Calculated properties

[PBEsol] CuAu-type InGaAs₂: volume = 25.5 Å³/atom
[PBEsol] tetragonal SrPbRu₂O₆ [I-42m], under biaxial strain of +1% in the (110) plane: volume = 12.1 Å³/atom
[PBEsol] trigonal Hf₂GeSiO₈ [P3m1]: volume = 23.5 Å³/atom
[PBEsol] Li2Pb [Fm-3m]: volume = 23.6 Å³/atom
[PET-OMat-S (machine-learned potential)] tetragonal K₂CuFeH₆ [P4/mmm]: volume = 11.3 Å³/atom
[PBEsol] rhombohedral sodium metaniobate (NaNbO₃) [R3m], under biaxial strain of +2.4% in the (0001) plane: volume = 12.7 Å³/atom [experiment: unstrained NaNbO3 (Pbcm): volume = 11.88 Å³/atom (diffraction)]
[PET-OMAD-S (machine-learned potential)] B2 MgLa [Pm-3m], -2% biaxial strain in the (001) plane: volume = 30.3 Å³/atom [experiment: unstrained MgLa (Pm-3m): volume = 31.29 Å³/atom (diffraction)]
[PET-OMat-S (machine-learned potential)] HfNbCr2Mo4 [P4/mmm], +1% uniaxial strain along [001]: volume = 15.6 Å³/atom
[SevenNet-0+D3(BJ) (machine-learned potential)] Be3ZnO3Se [Pm], +0.75% uniaxial strain along [100]: volume = 11.1 Å³/atom
[PET-OMat-S (machine-learned potential)] monoclinic elemental selenium (Se) [C2/m], P = 1.5 GPa (remark: doubtful: it relaxed to a cell whose proportions differ from the given one's by over 8%): volume = 23.1 Å³/atom [experiment: Se (P21/c) at ambient pressure: volume = 28.47 Å³/atom (173 K, diffraction)]
[LDA] ZnAuAlO4 [R3m], at 16 GPa: volume = 10.3 Å³/atom
[PET-OMat-S (machine-learned potential)] tetragonal PbTi₂SnO₆ [P4/mmm], P = 6 GPa: volume = 12.0 Å³/atom
[optB88-vdW] trigonal Ta₄MoS₈ [P-3m1], uniaxial [0001] strain of +2.25%: volume = 18.6 Å³/atom
[MACE-MPA-0+D3(BJ) (machine-learned potential)] trigonal Sb₂AlP₂As [P3m1] (remark: doubtful: it relaxed to a cell whose proportions differ from the given one's by over 8%): volume = 27.7 Å³/atom
[MACE-MPA-0 (machine-learned potential)] GaAl2Sb3 [Imm2], +1.5% uniaxial strain along [010]: volume = 30.1 Å³/atom
[PBE+U] K2CdCrF7 [Imma]: volume = 16.6 Å³/atom
[PET-OMAD-S+D3(BJ) (machine-learned potential)] monoclinic GaB₅N₃Sb₃ [C2], P = 1.5 GPa: volume = 16.4 Å³/atom
[optB88-vdW] rhombohedral Li₅NCl₂ [R-3m]: volume = 14.0 Å³/atom
[MACE-MPA-0 (machine-learned potential)] cubic TiNbAl₂ [Fm-3m]: volume = 16.9 Å³/atom
[PBE] rutile niobium(IV) oxide: volume = 12.0 Å³/atom [experiment: NbO2 (I41/a): volume = 11.69 Å³/atom (diffraction)]
[PBEsol] tetragonal K₂TaVO₆ [P4/mmm], P = 4 GPa: volume = 11.6 Å³/atom
[SevenNet-0 (machine-learned potential)] In2HfTiSi2 [P-3m1]: volume = 18.8 Å³/atom
[PBEsol] monoclinic Nb₈CN₇ [C2/m], uniaxial [100] strain of +1%: volume = 10.5 Å³/atom
[PET-OMat-S (machine-learned potential)] rhombohedral ZrTiSiN [R3m]: volume = 14.2 Å³/atom